When a (110) thin film of LiNi$_{2}$Si (about 10 Å thick, with Cd for the outermost Li) is calculated with DFT (PBEsol), the work function is 4.37 eV.
We ran r2SCAN meta-GGA on a neutral lithium vacancy (V$_{Li}$) in NaLiMnS$_{2}$ (#1) (30-atom cell) and found that its mean outward shift of the defect site's first shell of neighbours is 0.061 Å and its largest shift of a host atom is 0.138 Å.
When chlorine at the oxygen position (Cl$_{O}$) (3-fold site) in V$_{2}$O$_{5}$ (#12) (1 in 20) is calculated with r2SCAN+rVV10, the net spin moment of the cell is 1 μB and the largest spin moment on one atom is 0.461 μB.
We ran PET-OMAD-S (machine-learned potential) on carbon at the phosphorus position (C$_{P}$) (site 6 of 7) in ordered Ga$_{0.5}$Al$_{0.5}$P$_{0.875}$As$_{0.125}$ (#8) (1 in 21) and found that its substitution energy is 2.03 eV.
When Cd substituting for Bi (3-fold site) in pilsenite (Bi4Te3) (R-3m) (1 in 16) is calculated with AM05 (remark: doubtful: it includes the strain energy of another functional's geometry), the substitution energy is 0.98 eV.
When ordered Zr$_{0.5}$Ti$_{0.5}$Fe (#123) is calculated with PET-OMat-S (machine-learned potential) (remark: without LO-TO splitting), the top optical phonon is 327 cm-1.
We ran r2SCAN+SOC on the (101) surface of Nb$_{3}$Pd$_{2}$ (#139) (8.3 Å film) and found that its density of states within about 0.2 eV of the Fermi level is 0.981 states/eV per atom.
When a neutral germanium vacancy (V$_{Ge}$) in Sr$_{5}$Ge$_{2}$Si (#140) (32-atom cell) is calculated with HSE06 hybrid DFT, the density of states within about 0.4 eV of the Fermi level is 0.258 states/eV per atom.
When a (001) thin film of PtN$_{2}$ (about 12 Å thick, with As for the outermost N) is calculated with r2SCAN meta-GGA, the electron affinity is 4.47 eV.
We ran r2SCAN meta-GGA on a neutral chromium vacancy (V$_{Cr}$) in CeCr$_{2}$CSi$_{2}$ (#123) (24-atom cell) and found that its largest shift of a host atom is 0.146 Å.
We ran optPBE-vdW on the (001) surface of α-TeVO4 (P21/c) (6.0 Å film) and found that its largest spin moment on one atom is 0.941 μB.
We ran SevenNet-0 (machine-learned potential) on TaNb$_{2}$O$_{6}$ (#136) and found that its lowest optical phonon at the zone centre (negative if imaginary) is 23.43 cm⁻¹.
When beta-Lu$_{2}$Si$_{2}$O$_{7}$ is calculated with DFT (PBEsol), the shear modulus (Hill average) is 65.49 GPa, the Young's modulus (Hill average) is 172.0 GPa, the Poisson's ratio (Hill average) is 0.313, the longitudinal speed of sound in a polycrystal is 6.221 km/s, the transverse speed of sound in a polycrystal is 3.243 km/s and the elastic Debye temperature is 464.8 K. Experimentally, Lu2Si2O7 (C2/m) has a Young's modulus of 198 GPa (beta (type C), ceramic, 300 K, nanoindentation).
When the (110) surface of Cu$_{2}$SnS$_{2}$Se (#36) (11.6 Å film) is calculated with N12-SX, the calculated band gap is 0.63 eV.
We ran HSE06 hybrid DFT on a neutral Zr vacancy (next to 4 Si and 3 Zn) in Zr2ZnSi (Amm2) (28-atom cell, from the pure elements) (remark: doubtful: it includes the strain energy of another functional's geometry) and found that its defect formation energy is 4.59 eV.
When a freestanding sheet of Bi$_{2}$Sb$_{4}$Se$_{4}$Te$_{5}$ (#8) (1 layer) is calculated with HISS (remark: doubtful), the ionization energy is 5.44 eV.